First-principles data

Ca1 La1 Rh2 Si2 in No. 129 by r2SCAN+rVV10 => formation energy -0.9 eV per atom
Er1 Ge1 Rh1 in No. 62 by DFT (r2SCAN) => formation energy -1.1 eV per atom
Ga1 Na1 Te2 in No. 122 by r2SCAN+rVV10 => formation energy -0.7 eV per atom
F6 Hg2 K1 Na1 in No. 26 by DFT (r2SCAN) => formation energy -2.1 eV per atom
GdCrGe3 in P63/mmc by DFT (r2SCAN) => formation energy -0.4 eV per atom
LuMo6Se8 in R-3 by DFT (r2SCAN) => formation energy -0.8 eV per atom
Ge1 Hf1 S6 Sn1 in No. 149 by r2SCAN+rVV10 => formation energy -0.8 eV per atom
Ag2PdTiO6 in C2/m by rev-vdW-DF2 => formation energy -1.0 eV per atom
Ba3 La1 O6 Rh1 in No. 167 by DFT (r2SCAN) => formation energy -2.7 eV per atom
rock salt LaSb by DFT (PBE) => formation energy -1.3 eV per atom; vs measured: formation enthalpy = -261.1 kJ/mol (300 K, direct-reaction isoperibol calorimetry)
Pb3ErRhO6 in R-3c by DFT (r2SCAN) => formation energy -1.7 eV per atom
Cl3 Cu1 Hg1 in No. 20 by r2SCAN+rVV10 => formation energy -0.7 eV per atom
AgGeI3 in P3m1 by r2SCAN+rVV10 => formation energy -0.2 eV per atom
B1 Na1 S2 in No. 167 by DFT (r2SCAN) => formation energy -0.9 eV per atom
Ra2ZnN2 in I4/mmm by r2SCAN+rVV10 => formation energy -0.5 eV per atom
Hg1 Mo1 O4 in No. 15 by r2SCAN+D4 => formation energy -1.6 eV per atom